Calculated properties

When indium monobromide [Cmcm, No. 63] is calculated with HSE, the static dielectric constant is 44.0. Experiment gives InBr (Cmcm) a static permittivity of 34.7. When TiRh [P4/mmm] is calculated with r²SCAN+D4 (remark: in its own antiferromagnetic order), the net magnetic moment is 0.00 μB per atom. We ran rVV10 on intermetallic LuNi [Pnma, No. 62] and found that its formation energy is -0.51 eV per atom. Measurements on it find a formation enthalpy of -95 kJ/mol, or -0.49 eV per atom (give or take 0.023, by high-temperature direct synthesis calorimetry). When LiCu3TiS4 [P-43m] is calculated with HSE06+D3, the lattice constant a is 5.395 Å. Measurements on it find a = 5.506 Å (single crystal, 293 K, single-crystal X-ray diffraction).